Calculated properties

DFT (PBEsol) gives AuIn3 in C2/m (-2.25% biaxial strain in the (001) plane) a calculated energy band gap of 0.0 eV.
DFT (PBEsol) gives MnFeP2 in Pmn2_1 an atomic volume of 11 A^3/atom.
DFT (PBEsol) predicts that Ba2TiSnO6 in P4/mmm (at 4 GPa) has an atomic volume of 13 A^3/atom.
Measurements on SnO2 (P42/mnm) find a band gap of 3.5 eV (n-type electrode). HSE06@PBE gives pyrite-type SnO2 a calculated energy band gap of 1.9 eV.
PET-OMat-S (machine-learned potential) predicts that rock-salt YSb has a Hill shear modulus of 31.30 GPa, an aggregate Young's modulus Y (VRH) of 79.81 GPa, a C11 of 138.7 GPa, a C12 of 19.32 GPa, a C44 of 19.70 GPa and a ν (Hill average) of 0.275.
Experiment gives unstrained PdTe2 (P-3m1) a volume of 23.90 Å³/atom (113 K, diffraction). MACE-MPA-0 (machine-learned potential) predicts that PdTe2 in P-3m1 (+2% biaxial strain in the (0001) plane) has an atomic volume of 26 A^3/atom.
DFT (PBE) predicts that SrCaHf2O6 in P4/mmm (at 6 GPa) has a calculated direct band gap of 3.846 eV.
r2SCAN meta-GGA gives TaMnRuAl in F-43m (-1.5% (001) biaxial strain, out-of-plane dimension fixed) a net magnetization of 0.2 μB/atom.
DFT (PBE) gives ScCrO3 in P4mm (at a pressure of 3 GPa) a net magnetization of 0.6 μB/atom.
DFT (PBE) gives ZrMnAuIn in P4mm an E_f of -0.2 eV atom⁻¹.
In the lab, InP (F-43m) shows a Debye temperature of 420 K. GFN1-xTB (tight binding) predicts that rock-salt InP has an elastic-constant Debye temperature TD of 353.5 K.
PBE0@PBE predicts that AlGa5P3As3 in P3m1 (at a pressure of 4.5 GPa) has a calculated energy band gap of 2.5 eV.